{"formula": "C52H32N6", "sg": "P-1", "xc": "HSE06+D3", "volume [Å³ per atom]": 10.3, "experiment": "volume = 10.63 Å³/atom (295 K, diffraction)"}
{"formula": "Sn4CGe3", "sg": "P3m1", "xc": "GFN1-xTB (tight binding)", "volume [Å³ per atom]": 24.0}
{"formula": "SnMo3S6Te2", "sg": "P3m1", "xc": "rev-vdW-DF2", "volume [Å³ per atom]": 20.7}
{"formula": "W5Mo7", "sg": "P2/m", "case": "(001) plane strained biaxially by +2%", "xc": "EAM (force field)", "volume [Å³ per atom]": 16.2}